We ran HSEsol on lead titanium oxide (space group Amm2) and found that its calculated smallest direct gap is 3.651 eV.
We ran r2SCAN+rVV10 on MgSnO2 (space group P2_1/m) and found that its calculated smallest direct gap is 2.591 eV.
We ran HSE03 on Bi2OSBr2 (space group P-4m2) and found that its calculated smallest direct gap is 2.206 eV.
When tungsten trisulphide (space group P4/ncc) is calculated with AM05, the calculated smallest direct gap is 0.975 eV.
When SnGe3Si12 (space group R3m) (+1.5% biaxial strain in the (0001) plane) is calculated with DFT-r2SCAN, the calculated smallest direct gap is 0.502 eV.
When magnesium germanium nitride (space group R-3m) is calculated with GLLB-SC, the calculated smallest direct gap is 4.245 eV. In experiments on MgGeN2 (Pna21), the band gap is 4.28 eV (film, optical transmittance).
When Si3As4 (space group P31c) ((0001) biaxial strain, ε_∥ = -3.6%, ε_⊥ = 0) is calculated with HSE03 (remark: doubtful: the step to a band edge, which was taken from another method's bands, may not hold here), the calculated smallest direct gap is 0.376 eV.
We ran HSE06@PBE on MgZnIn4O8 (space group F-43m) (3 GPa) and found that its calculated smallest direct gap is 3.092 eV.
We ran GLLB-SC on Cd3HgS3Se (space group Pm) (uniaxial strain ∥ [001]: +3%, transverse dimensions constant) and found that its calculated smallest direct gap is 1.184 eV.
When monoclinic hafnium dioxide (ε_biax = -0.75% in the (001) plane) is calculated with DFT-PBEsol, the calculated smallest direct gap is 4.052 eV. In experiments on unstrained HfO2 (monoclinic, P21/c), the smallest direct gap is 5.61 eV (powder, 300 K, diffuse reflectance).
When hafnium germanate (space group P-4m2) is calculated with GW (G0W0 from PBE), the calculated smallest direct gap is 1.915 eV.
When CdAlS2Cl (space group P2/m) is calculated with DFT-HSE06, the calculated smallest direct gap is 2.784 eV.
When ordered In0.5Al0.5Sb (space group P-4m2) (ε_biax = -1.5% in the (001) plane) is calculated with DFT-PBE, the calculated smallest direct gap is 0.308 eV.
When wurtzite cadmium(II) selenide (space group P6_3mc) ((0001) biaxial strain, ε_∥ = +2.4%, ε_⊥ = 0) is calculated with DFT-r2SCAN, the calculated smallest direct gap is 0.963 eV. When unstrained CdSe (α, P63mc) is measured, the band gap is 1.74 eV (298 K).
When Cd8S2Se3Te3 (space group Pm) is calculated with PBE0@PBE, the calculated smallest direct gap is 1.533 eV.
We ran DFT-PBEsol on LuAlO3 (space group R3c) and found that its calculated smallest direct gap is 5.041 eV.